Simulation summary

At the DFT (r2SCAN) level, V2Ti2AlS8 (Imm2, no. 44) shows a bulk over shear modulus of 1.75, a longitudinal sound speed of 6.19 km/s, a transverse sound speed of 3.52 km/s, a mean sound speed of 3.92 km/s, a Debye temperature of 439 K and a minimum lattice thermal conductivity of 1.0 W/(m K).
At the r2SCAN+rVV10 level, Y4SbAsSe2 (P2/m, no. 10) (remark: metallic, and in good metals electrons carry most of the heat) shows a bulk over shear modulus of 1.60, a longitudinal sound speed of 4.97 km/s, a transverse sound speed of 2.90 km/s, a mean sound speed of 3.22 km/s, a Debye temperature of 326 K and a minimum lattice thermal conductivity of 0.69 W/(m K).
According to DFT (r2SCAN), Ag4Pd5 (I4/mmm, no. 139) (remark: metallic, and in good metals electrons carry most of the heat) has a bulk over shear modulus of 3.10, a longitudinal sound speed of 4.29 km/s, a transverse sound speed of 2.04 km/s, a mean sound speed of 2.29 km/s, a Debye temperature of 271 K and a minimum lattice thermal conductivity of 0.74 W/(m K).
At the DFT (r2SCAN) level, Mg4Ni5Bi4 (R3m) (remark: metallic, and in good metals electrons carry most of the heat) shows a bulk over shear modulus of 2.20, a longitudinal sound speed of 3.91 km/s, a transverse sound speed of 2.08 km/s, a mean sound speed of 2.33 km/s, a Debye temperature of 262 K and a minimum lattice thermal conductivity of 0.64 W/(m K).
According to r2SCAN+rVV10, C10H4N2S2 (P-1) has a bulk over shear modulus of 2.84, a longitudinal sound speed of 3.70 km/s, a transverse sound speed of 1.81 km/s, a mean sound speed of 2.03 km/s, a Debye temperature of 263 K and a minimum lattice thermal conductivity of 0.77 W/(m K).
According to DFT (r2SCAN), CaSc2S3 (P-3m1) (remark: metallic, and in good metals electrons carry most of the heat) has a bulk over shear modulus of 1.66, a longitudinal sound speed of 6.99 km/s, a transverse sound speed of 4.04 km/s, a mean sound speed of 4.49 km/s, a Debye temperature of 499 K and a minimum lattice thermal conductivity of 1.2 W/(m K).
According to DFT (r2SCAN), Cu2F5 (P-1, no. 2) has a bulk over shear modulus of 1.77, a longitudinal sound speed of 4.43 km/s, a transverse sound speed of 2.51 km/s, a mean sound speed of 2.80 km/s, a Debye temperature of 366 K and a minimum lattice thermal conductivity of 1.0 W/(m K).
At the r2SCAN+U level, CoLaCaO4 (I4mm, no. 107) shows a bulk over shear modulus of 1.77, a longitudinal sound speed of 7.11 km/s, a transverse sound speed of 4.03 km/s, a mean sound speed of 4.48 km/s, a Debye temperature of 581 K and a minimum lattice thermal conductivity of 1.6 W/(m K).
At the DFT (r2SCAN) level, VTi (Pm, no. 6) (remark: metallic, and in good metals electrons carry most of the heat) shows a bulk over shear modulus of 2.46, a longitudinal sound speed of 5.74 km/s, a transverse sound speed of 2.95 km/s, a mean sound speed of 3.30 km/s, a Debye temperature of 391 K and a minimum lattice thermal conductivity of 1.0 W/(m K). Measurements on VTi (alloy, Im-3m) find a Debye temperature of 262 K (calorimetric, low-temperature specific heat).
According to r2SCAN+rVV10, C6H6AgClN4O4 (P-1) has a bulk over shear modulus of 2.32, a longitudinal sound speed of 4.00 km/s, a transverse sound speed of 2.09 km/s, a mean sound speed of 2.34 km/s, a Debye temperature of 316 K and a minimum lattice thermal conductivity of 0.94 W/(m K).
At the r2SCAN+rVV10 level, C10H6Br6HgN2 (C2/m, no. 12) shows a bulk over shear modulus of 2.58, a longitudinal sound speed of 2.48 km/s, a transverse sound speed of 1.26 km/s, a mean sound speed of 1.41 km/s, a Debye temperature of 166 K and a minimum lattice thermal conductivity of 0.44 W/(m K).
At the DFT (r2SCAN) level, In2Sn2O7 (Fd-3m) shows a bulk over shear modulus of 2.31, a longitudinal sound speed of 6.41 km/s, a transverse sound speed of 3.36 km/s, a mean sound speed of 3.75 km/s, a Debye temperature of 486 K and a minimum lattice thermal conductivity of 1.4 W/(m K).